LiRbBr2 (Immm), at a pressure of 3 GPa by r²SCAN => average volume per atom 27.7 Å3/atom [measured: LiRbBr2 (Cmcm) at ambient pressure: volume 31.56 Å³/atom (diffraction)]
Sc2Mg2N2SO (I4/mmm) by r2SCAN+D3(BJ)-ATM => direction-averaged hole mass mh (harmonic mean) 0.370 m0, maximum zone-centre vibrational frequency of the computational cell 578.5 cm⁻¹
AlMnRh2 (P4/mmm) by HSE => calculated band-gap energy 0.00 eV
Zr2Hf2C (P4/mmm) by GGA-PBEsol => lowest zone-center optical phonon frequency (negative if imaginary) 96.52 cm⁻¹
rutile SnO2 (P42/mnm), +1.2% shear strain between [001] and [110] by r2SCAN+D3(BJ) => calculated band-gap energy 1.84 eV [measured: unstrained SnO2 (tetragonal, P42/mnm): band gap 3.6 eV]
Fe2ErSi2 (I4/mmm), biaxially strained by -1% in the (001) plane by MS-B86bl => total magnetic moment per atom 0.89 μB/atom
vacancy-ordered double perovskite cesium hexabromozirconate by r²SCAN => average volume per atom 36.8 Å3/atom
SnMn3As (P-4m2) by GGA-PBEsol => total magnetic moment per atom 0.00 μB/atom
Mg2Hg3Zn3S8 (P3m1) by r²SCAN => calculated band-gap energy 0.82 eV
AlIn3S6 (Cm) by PET-OMat-S+D3(BJ) (machine-learned potential) (remark: without LO-TO splitting) => highest Γ-point phonon frequency 535 cm⁻¹
Al2CdSeTe3 (P1), +3% strain along [010], no Poisson relaxation by EV93 => calculated minimum direct band gap 2.038 eV
PdNi2Ti2 (C2/m) by AM05 => density of states within about 0.4 eV of the Fermi energy 0.903 states/eV per atom
Cu3Hg2S5 (R3m) by HSE => average volume per atom 20.4 Å3/atom
CuAuRb2Se2 (C2/m), -1% uniaxial strain parallel to [001] by HISS => calculated band-gap energy 2.58 eV
copper(I) dicyanamide (Cmcm) by HSE06+BSE => binding energy of the first direct exciton 0.792 eV, excitation energy of the lowest-lying bright excitonic state 3.284 eV, refractive index at λ = 589 nm from the Bethe–Salpeter equation 2.259
AlWO4 (C2/m) by GAM => formation energy from the elements -1.91 eV per atom